LDA gives trigonal GeSSe (P3m1) (remark: without LO-TO splitting) a highest optical phonon frequency at Γ of 354 1/cm.
PET-OMat-S+D3(BJ) (machine-learned potential) gives 6H-SiC (P6₃mc) (ε_biax = +2% in the (0001) plane, all other strains zero) an E(ε) − E(0) of 14.90 meV atom⁻¹ and a direction-averaged in-plane stress σip (positive for tension) of 11.06 GPa.
LDA predicts that SnGe5Si2 (R3m) (+0.75% biaxial strain in the (0001) plane) has an average volume per atom of 22.8 Å³ per atom.
PET-MAD-S 1.6 (machine-learned potential) predicts that rock-salt SnP (Fm-3m) (+1.5% uniaxial strain parallel to [001]) has an average volume per atom of 21.6 Å³ per atom.
r2SCAN gives hexagonal ZrMoO₂ (P-6) a DOS near EF (about ±0.4 eV) of 0.582 states/eV per atom.
PBE gives hexagonal MoNbN₂ (P-6m2) an average volume per atom of 10.5 Å³ per atom.
PBEsol gives MnZn3 (P4/mmm) (-0.8% biaxial strain in the (001) plane) an out-of-plane strain normal to (001) of 0.875 %.
MACE-MPA-0 (machine-learned potential) predicts that tetragonal KSrZrNbO₆ (P4₂/mmc) has a ΔEf of -2.99 eV atom⁻¹.
PBEsol predicts that InGa5As6 (P3m1) has an average volume per atom of 23.6 Å³ per atom.
LDA gives orthorhombic PbHgSTe (Pmm2) a lowest optical-branch frequency at the BZ center (negative for an imaginary mode) of 36.02 1/cm.
SevenNet-0 (machine-learned potential) predicts that orthorhombic MoSiO₄ (Cmmm) has a bulk modulus B0 of 234 GPa.
r2SCAN gives anti-CdI2-type Ag₂O a DOS near EF (about ±0.2 eV) of 0.593 states/eV per atom and a mean carrier speed at the Fermi energy of 3.822 10⁵ m/s.
PBEsol gives Ag2Mn2AsSb (P4mm) (on the lattice of Cu2Mn2AsSb) an average nearest-neighbor distance ⟨dNN⟩ of 2.434 Å and an Ag-site bond length averaged over the 12 nearest neighbours of 2.735 Å.
PBEsol+D3(BJ) gives hexagonal WMoTe₄ (P-6m2) (remark: doubtful) a ⟨ε∞⟩ of 18.81 and a long-wavelength index of refraction (isotropic average) of 4.337.
MACE-MPA-0 (machine-learned potential) predicts that PtCoSi (Pm) has a ΔEf of -0.48 eV atom⁻¹.
PBE gives cubic SrBr₂ (Fm-3m) (using the SrCl₂ cell parameters) an average nearest-neighbor distance ⟨dNN⟩ of 3.048 Å and a Br-site bond length averaged over the 4 nearest neighbours of 3.048 Å.
PET-MAD-S 1.6 (machine-learned potential) gives hexagonal Ni₄Bi₃Sb (P-6m2) (+3% uniaxial strain parallel to [1-100]) an E(ε) − E(0) of 5.800 meV atom⁻¹ and an applied uniaxial stress (σ > 0 for tension) of 3.287 GPa.
PBE predicts that hexagonal close-packed Ni (ferromagnetic (0001) planes stacked antiferromagnetically) has a maximum atom-resolved spin moment of 0.263 Bohr magnetons and an E − E(FM start) of 53.72 meV per Ni atom. As measured, Ni (Fm-3m) has an ordered moment of 0.62 μB (for Ni, neutron scattering).
SCAN gives trigonal Mg₂PI (P3m1) an average volume per atom of 25.1 Å³ per atom.
rSCAN predicts that ZrVSiGe (Pmm2) (-2.4% biaxial strain in the (001) plane) has a DOS near EF (about ±0.2 eV) of 0.833 states/eV per atom.
LDA (VWN) predicts that orthorhombic Ca₂Si (uniaxial strain ∥ [010]: -3%, transverse dimensions constant) (remark: doubtful: the gap is so narrow that the bands may be inverted) has a harmonic mean of the directional hole effective masses of 0.457 m_0.
PW91 gives NaCl-type GaAs a DOS near EF (about ±0.2 eV) of 0.581 states/eV per atom, a mean carrier speed at the Fermi energy of 9.274 10⁵ m/s and an energy difference ΔE with respect to the wurtzite phase of 315.3 meV atom⁻¹.
PBEsol gives rhombohedral NbRu₁₁ (R32) a DOS near EF (about ±0.4 eV) of 0.943 states/eV per atom.
WC+SOC gives cubic MnTe (Fm-3m) (remark: not the ground state) a DOS near EF (about ±0.2 eV) of 0.766 states/eV per atom, a mean carrier speed at the Fermi energy of 5.083 10⁵ m/s and a maximum atom-resolved spin moment of 3.919 Bohr magnetons. Experiment gives MnTe (P63/mmc) an ordered moment of 4.62 μB (single crystal, for Mn, 2 K, single-crystal neutron diffraction).
PBEsol gives CoFeN2 (P-4m2) (+2.4% biaxial strain in the (001) plane, other dimensions held) an average nearest-neighbor distance ⟨dNN⟩ of 1.836 Å, a d_min(Fe–first shell) of 1.827 Å and a longest center-to-vertex distance in the Fe coordination polyhedron of 1.827 Å.
PBEsol predicts that monoclinic Fe₃CoPt₃Ni (P2/m) has a ΔEf of -0.13 eV atom⁻¹.
MACE-MPA-0 (machine-learned potential) gives monoclinic Li₄CuFeO₄ (P2/m) (remark: without LO-TO splitting) a highest optical phonon frequency at Γ of 537 1/cm.
r2SCAN predicts that gamma-CuBr has an average volume per atom of 22.8 Å³ per atom. When it is measured, the volume is 23.03 Å³/atom (diffraction).
Stillinger-Weber (force field) predicts that wurtzite ZnSe (P6₃mc) has a lowest optical-branch frequency at the BZ center (negative for an imaginary mode) of 77.06 1/cm.
PBEsol gives NiFe (R-3m) a crystal density of 9.195 g/cm3, an average nearest-neighbor distance ⟨dNN⟩ of 2.430 Å, an a of 2.439 Å, a length of lattice vector c of 24.09 Å and a Ni-site bond length averaged over the 12 nearest neighbours of 2.452 Å. As measured, NiFe (tetrataenite, P4/mmm) has a density of 8.275 g/cm³ (calculated from cell).
PBEsol gives monoclinic Ta₂As₃P (Cm) (uniaxial strain ∥ [001]: +2%, transverse dimensions constant) (remark: without LO-TO splitting) a highest optical phonon frequency at Γ of 336 1/cm.
RPBE gives FePtNi2 (Pmm2) an average volume per atom of 12.9 Å³ per atom.